Computed values

The (110) surface of V2CN in P4/mmm (8.3 Å film) was studied in PBE, where its density of states within about 0.2 eV of the Fermi level equals 0.810 states/eV per atom. When GeSe (Pnma) is measured, the volume is 22.57 Å³/atom (diffraction). alpha-germanium monoselenide in Pnma, No. 62 was studied in rev-vdW-DF2, where its volume equals 23 Å³/atom.